DFT results

formula & space group & case & functional & remark & result & experimental value \\
\hline
CaGe2P2 & R-3m & on the lattice of SrGe2P2 & rev-vdW-DF2 & - & N(E) within ~0.2 eV of E$_{F}$ 0.071 states/eV per atom & - \\
1T'-tantalum ditelluride & - & ε$_{biax}$ = +3% in the (100) plane & rev-vdW-DF2 & - & N(E) within ~0.2 eV of E$_{F}$ 0.404 states/eV per atom; E$_{strain}$ 9.460 meV per atom; average in-plane stress (σ$_{xx}$ + σ$_{yy}$)/2 (tensile > 0) 1.776 GPa & - \\
Co$_{4}$IrNi$_{3}$ & P2/m, No. 10 & - & vdW-DF2 & - & N(E) within ~0.2 eV of E$_{F}$ 1.134 states/eV per atom; spin polarization near E$_{F}$ -55.78 %; maximum spin magnetic moment on a single atom 1.740 μ_B & - \\
Al$_{3}$Mg$_{3}$Ti$_{2}$ & Pmmm, No. 47 & - & DFT-PBEsol & - & N(E) within ~0.2 eV of E$_{F}$ 0.487 states/eV per atom & - \\
A15 GeV$_{3}$ & - & +1.5% uniaxial strain parallel to [110] & DFT-PBEsol & - & N(E) within ~0.2 eV of E$_{F}$ 1.499 states/eV per atom; E$_{strain}$ 0.803 meV per atom; uniaxial stress (+ tensile, − compressive) 2.150 GPa & - \\
BaMgAgGa & R3m & at 1.5 GPa & r2SCAN+D3(BJ) & - & N(E) within ~0.2 eV of E$_{F}$ 0.584 states/eV per atom; ⟨v$_{F}$⟩ 3.628 10⁵ m/s & - \\
AlCr$_{2}$Mn$_{3}$ & P4/mmm, No. 123 & ε$_{biax}$ = +1.5% in the (100) plane & TM & - & N(E) within ~0.2 eV of E$_{F}$ 0.583 states/eV per atom; average in-plane stress (σ$_{xx}$ + σ$_{yy}$)/2 (tensile > 0) 8.980 GPa & - \\
HfN$_{4}$Sc$_{3}$ & Cmmm, No. 65 & -2% uniaxial strain parallel to [001] & DFT (r2SCAN) & - & N(E) within ~0.2 eV of E$_{F}$ 0.136 states/eV per atom; E$_{strain}$ 6.466 meV per atom; uniaxial stress (+ tensile, − compressive) -9.034 GPa & - \\
Se$_{3}$Sr$_{4}$ & R-3m, No. 166 & - & optPBE-vdW & - & N(E) within ~0.2 eV of E$_{F}$ 0.211 states/eV per atom & - \\
YCo5 & P6/mmm & +1.5% shear strain between [11-20] and [1-100] & DFT-PBEsol & - & N(E) within ~0.2 eV of E$_{F}$ 1.573 states/eV per atom; spin polarization near E$_{F}$ -76.44 %; maximum spin magnetic moment on a single atom 1.465 μ_B; E$_{strain}$ 0.433 meV per atom; σ$_{shear}$ 0.758 GPa & unstrained YCo5 (P6/mmm): ordered moment = 1.77 μB (for Co, polarized neutron diffraction) \\
InZn$_{8}$ & I4/mmm, No. 139 & - & DFT (r2SCAN) & doubtful & N(E) within ~0.2 eV of E$_{F}$ 0.287 states/eV per atom & - \\
Hf3B2 & P4/mbm & - & DFT-PBEsol & - & N(E) within ~0.2 eV of E$_{F}$ 0.885 states/eV per atom & - \\
Co$_{3}$Mn$_{2}$Ni$_{2}$Pt & Pmm2, No. 25 & - & OFR2 & - & N(E) within ~0.2 eV of E$_{F}$ 0.979 states/eV per atom; spin polarization near E$_{F}$ -32.04 %; maximum spin magnetic moment on a single atom 3.463 μ_B & - \\
Pb$_{2}$Se$_{4}$SnZn & P4/mmm, No. 123 & at the lattice parameters of Pb$_{2}$SnZnS$_{4}$ & hybrid DFT (HSE06) & - & N(E) within ~0.2 eV of E$_{F}$ 0.035 states/eV per atom & - \\
CrMo$_{2}$N$_{2}$Si & P4mm, No. 99 & - & hybrid DFT (HSE06) & - & N(E) within ~0.2 eV of E$_{F}$ 0.297 states/eV per atom & - \\
NbS$_{2}$ (niobium disulfide) & R3m, No. 160 & - & rev-vdW-DF2 & - & N(E) within ~0.2 eV of E$_{F}$ 0.681 states/eV per atom & - \\
ZrNiSi3 & Cmmm & at 12 GPa & DFT-PBEsol & - & N(E) within ~0.2 eV of E$_{F}$ 0.205 states/eV per atom & - \\
Al$_{3}$As$_{2}$P & Immm, No. 71 & - & hybrid DFT (HSE06) & - & N(E) within ~0.2 eV of E$_{F}$ 0.269 states/eV per atom & - \\
HfFeAl5 & P4/mmm & -3.6% biaxial strain in the (110) plane & rMS-RPBEl & doubtful: the average over energy may be far from the value at the Fermi level itself, and can even change the other way & N(E) within ~0.2 eV of E$_{F}$ 0.380 states/eV per atom & - \\
CaCoC & P4/nmm & - & DFT (LDA) & - & N(E) within ~0.2 eV of E$_{F}$ 0.438 states/eV per atom & - \\
CuRh & I4$_{1}$/amd, No. 141 & - & DFT (LDA) & - & N(E) within ~0.2 eV of E$_{F}$ 1.379 states/eV per atom; ⟨v$_{F}$⟩ 2.101 10⁵ m/s & - \\
F$_{6}$MoNa$_{2}$ & P-31m, No. 162 & (10-10)-plane biaxial strain: +1.5%, cell clamped out of plane & DFT-PBEsol & - & N(E) within ~0.2 eV of E$_{F}$ 0.878 states/eV per atom; spin polarization near E$_{F}$ 100 %; maximum spin magnetic moment on a single atom 1.689 μ_B & - \\
Sc6N & P-31m & - & TASK & - & N(E) within ~0.2 eV of E$_{F}$ 1.446 states/eV per atom & - \\
In$_{2}$Te & Fmm2, No. 42 & +3.6% shear deformation between [100] and [010] & DFT (r2SCAN) & - & N(E) within ~0.2 eV of E$_{F}$ 0.286 states/eV per atom; ⟨v$_{F}$⟩ 7.060 10⁵ m/s; E$_{strain}$ 2.917 meV per atom; σ$_{shear}$ 0.778 GPa & - \\
B$_{4}$Cr$_{2}$MgV & Pmmm, No. 47 & - & DFT (LDA) & - & N(E) within ~0.2 eV of E$_{F}$ 0.436 states/eV per atom & - \\
A15 V3Pd & Pm-3n & +1.5% uniaxial strain along [111], other dimensions held & r2SCAN+D3(BJ)+SOC & - & N(E) within ~0.2 eV of E$_{F}$ 1.492 states/eV per atom; E$_{strain}$ 2.890 meV per atom; uniaxial stress (+ tensile, − compressive) 4.548 GPa & - \\
Nb$_{2}$PtS$_{4}$Se$_{2}$ & C2/m, No. 12 & ε$_{biax}$ = +2.4% in the (010) plane & rev-vdW-DF2 & - & N(E) within ~0.2 eV of E$_{F}$ 0.191 states/eV per atom & - \\
PbPd$_{2}$ & P6$_{3}$/mmc, No. 194 & ε$_{biax}$ = -2% in the (0001) plane & DFT-PBEsol & doubtful: the average over energy may be far from the value at the Fermi level itself, and can even change the other way & N(E) within ~0.2 eV of E$_{F}$ 0.486 states/eV per atom & - \\
CoSi$_{2}$Ta$_{2}$ & P4/mbm, No. 127 & - & DFT (r2SCAN) & - & N(E) within ~0.2 eV of E$_{F}$ 0.723 states/eV per atom; G$_{H}$ 99.28 GPa; modulus of elasticity (Hill average) 259.9 GPa; elastic constant C$_{11}$ 366.3 GPa; elastic constant C$_{12}$ 134.7 GPa; elastic constant C$_{13}$ 196.1 GPa & - \\
ordered Si$_{2.5}$Ge$_{0.5}$C$_{2}$ & Imm2, No. 44 & +1% uniaxial strain parallel to [100] & DFT-PBEsol & - & N(E) within ~0.2 eV of E$_{F}$ 0.099 states/eV per atom; E$_{strain}$ 0.822 meV per atom; uniaxial stress (+ tensile, − compressive) 1.263 GPa & - \\
Nb$_{9}$V & P4/mmm, No. 123 & - & MS-B86bl & - & N(E) within ~0.2 eV of E$_{F}$ 1.613 states/eV per atom & - \\
Hg$_{3}$N$_{4}$W & I-42m, No. 121 & -1% uniaxial strain parallel to [001] & DFT-PBEsol & - & N(E) within ~0.2 eV of E$_{F}$ 0.153 states/eV per atom; E$_{strain}$ 0.314 meV per atom; uniaxial stress (+ tensile, − compressive) -0.565 GPa & - \\